Within hybrid DFT (HSE06), Ca2Ga2Se2S3 [P-3m1] is found to have a computed least direct gap of 1.90 eV and a computed band gap with spin-orbit coupling of 1.85 eV.

SrMgSi [Pnma] was studied in hybrid DFT (HSE06), where its computed least direct gap equals 0.40 eV and its computed band gap with spin-orbit coupling equals 0.35 eV.

In experiments on MgSc2Se4 (Fd-3m), the band gap is 2.3 eV (powder, optical absorption). Within hybrid DFT (HSE06), MgSc₂Se₄ spinel is found to have a computed least direct gap of 2.02 eV.

Within hybrid DFT (HSE06), AlTaO4 [Pbcn] is found to have a computed least direct gap of 5.05 eV.

Within hybrid DFT (HSE06), BaEr₂O₄ [Pnma] (remark: 4f levels left out) is found to have a computed least direct gap of 4.81 eV and a computed band gap with spin-orbit coupling of 4.79 eV.

CsNdZnTe₃ [Cmcm] was studied in hybrid DFT (HSE06) (remark: 4f levels left out), where its computed least direct gap equals 2.05 eV.

Within hybrid DFT (HSE06), Cs₂SiSe₄ [C2/m] is found to have a computed least direct gap of 2.97 eV.

cubic PbZrO₃ was studied in hybrid DFT (HSE06), where its computed least direct gap equals 3.48 eV.

Within hybrid DFT (HSE06), CuHgF₄ [I4/mcm] is found to have a computed least direct gap of 3.86 eV.

Within hybrid DFT (HSE06), ordered W₀.₇₅Mo₀.₂₅Se₂ [P6̄m2] is found to have a computed least direct gap of 1.62 eV.

ordered Mg₀.₅Cd₀.₅SnP₂ [I4̄] was studied in HSE06+D3, where its computed least direct gap equals 1.92 eV, its computed band gap with spin-orbit coupling equals 1.90 eV, its density equals 4.27 g/cm³ and its energy above competing phases equals 10 meV/atom.

Within hybrid DFT (HSE06), AgCdInSe3 [I-42d] is found to have a computed least direct gap of 1.05 eV.